Computed values

- tetragonal AgCu in P4/mmm, (110) surface, t_film = 4.1 Å: r2SCAN+D4 (remark: doubtful) D(E) averaged from about 0.2 eV below to about 0.2 eV above E_F 0.253 states/eV per atom
- CdZnTe2 in P1, Al substituting for Zn (site 1 of 3), 1 in 6: PET-OMat-S (machine-learned potential) energy of substitution 0.5 eV
- rhombohedral RbLaTl₂I₆ in R3, Pb_Tl defect (site 1 of 2), substituted fraction x = 1/6: r²SCAN energy of substitution 1.8 eV
- orthorhombic Sc₂SbS in Pnma: r²SCAN D(E) averaged from about 0.4 eV below to about 0.4 eV above E_F 0.435 states/eV per atom
- Sr6SnGeO2 in Imm2: OFR2 enthalpy of formation -1.5 eV atom⁻¹
- cubic HfRu₃C in Pm3̄m, F_C defect, substituted fraction x = 1/8: r2SCAN+SOC D(E) averaged from about 0.4 eV below to about 0.4 eV above E_F 0.527 states/eV per atom
- rhombohedral Ga₁₃CN in R3m: PBEsol θ_D from elastic constants 318.8 K
- cubic yttrium ruthenate (Y₂Ru₂O₇) in Fd3̄m: r²SCAN D(E) averaged from about 0.4 eV below to about 0.4 eV above E_F 0.246 states/eV per atom, degree of spin polarisation around E_F -95.54 %, maximum local spin moment 1.360 Bohr magnetons; vs expt.: ordered moment = 1.36 μB (cubic pyrochlore, for Ru, neutron powder diffraction)
- NaZr2AsTe2 in R-3m, Hf substituting for Zr, 1 in 8: r²SCAN D(E) averaged from about 0.4 eV below to about 0.4 eV above E_F 0.292 states/eV per atom
- monoclinic Ta₂NiRh₃ in C2: PBEsol calculated band gap E_g 0.0 eV
- rhombohedral ZrTa₂Ir₂Ga₂ in R3̄m, (101̄1) surface, t_film = 7.4 Å: HSE06 (remark: doubtful: it includes the strain energy of another functional's geometry) E_surf 2.4 J/m2
- NbIr, (001) film, about 10 Å thick: HSE06 D(E) averaged from about 0.2 eV below to about 0.2 eV above E_F 0.558 states/eV per atom
- orthorhombic Co₂Pt₂NiAl₅ in Amm2: PBEsol+DMFT long-time d-shell moment in the paramagnet (maximum over sites) 0.366 Bohr magnetons, maximum instantaneous local moment of a d shell 1.364 Bohr magnetons, quasiparticle mass renormalisation 1.437
- Hf2RuSi2 in C2/m: vdW-DF3-opt2 D(E) averaged from about 0.4 eV below to about 0.4 eV above E_F 0.493 states/eV per atom
- orthorhombic Zr₅C₄N in Immm: BEEF-vdW calculated band gap E_g 0.0 eV
- Ba2VS4 in I4/mmm, (100) surface, 11.5 Å film: r²SCAN workfunction 4.4 eV
- tetragonal Mo₂Pd₃ in I4/mmm, (110) surface, t_film = 3.8 Å: r²SCAN D(E) averaged from about 0.2 eV below to about 0.2 eV above E_F 1.120 states/eV per atom
- orthorhombic TaNbMoAl₉ in Fmm2: r²SCAN D(E) averaged from about 0.4 eV below to about 0.4 eV above E_F 0.294 states/eV per atom
- tetragonal Ba₂MgCu₃As₄ in P4̄m2, neutral As_Cu defect (4-fold site), cell size N_atoms = 30: HSE03 D(E) averaged from about 0.4 eV below to about 0.4 eV above E_F 0.196 states/eV per atom
- WMoSSe3 in R3m: PBEsol+DMFT long-time d-shell moment in the paramagnet (maximum over sites) 0.000 Bohr magnetons, maximum instantaneous local moment of a d shell 1.750 Bohr magnetons
- cubic Y₄O in Pm3̄m: LDA D(E) averaged from about 0.4 eV below to about 0.4 eV above E_F 1.150 states/eV per atom
- tetragonal MnCo₄ in I4/m: MEAM (force field) wavenumber of the lowest-lying optical phonon at the Brillouin zone centre (negative if imaginary) 173.2 cm⁻¹
- tetragonal V₇Sn in I4/mmm, (100) surface, t_film = 8.5 Å: LDA (remark: doubtful: it includes the strain energy of another functional's geometry) E_surf 2.5 J/m2
- trigonal MgPbSnSe₃ in P3m1: HSE06 average volume per atom 26 Å³/atom